First-principles data

tetragonal Ti2TaScP2 [No. 107] by PET-MAD-S 1.6 (machine-learned potential) -> volume 15.5 Å³/atom
tetragonal ordered Zr0.5Ti0.5PtSi [No. 115], (100) biaxial strain, ε = -2.4% by DFT-PBEsol -> volume 17.2 Å³/atom
Cu2Al2S3Te [C2], +0.75% biaxial strain in the (100) plane by DFT-PBEsol -> volume 20.1 Å³/atom
PbGeSi6 [R3m] by DFT (r2SCAN) -> volume 22.4 Å³/atom
Mn3Pb [P63/mmc] by SevenNet-0 (machine-learned potential) -> volume 16.9 Å³/atom
trigonal ordered In0.5Ga0.5Se0.5Te0.5 [No. 156], (0001) biaxial strain, ε = -0.5% by r2SCAN+D4+SOC -> volume 30.1 Å³/atom
LuAg2 [I4/mmm] by DFT (r2SCAN) -> volume 20.0 Å³/atom
monoclinic B2PSb [No. 12] by PET-OMat-S (machine-learned potential) -> volume 13.0 Å³/atom
CsCl-type GaCo by DFT (LDA) -> volume 11.3 Å³/atom [experiment: volume = 11.92 Å³/atom (diffraction)]
orthorhombic Ti3TaC2Si2 [No. 25] by DFT-PBEsol -> volume 13.5 Å³/atom
monoclinic Li3Fr2IBr4 [No. 8] by PET-MAD-S 1.6+D3(BJ) (machine-learned potential) -> volume 32.8 Å³/atom
LuH2Se2Cl [P21/m] by DFT (r2SCAN) -> volume 20.4 Å³/atom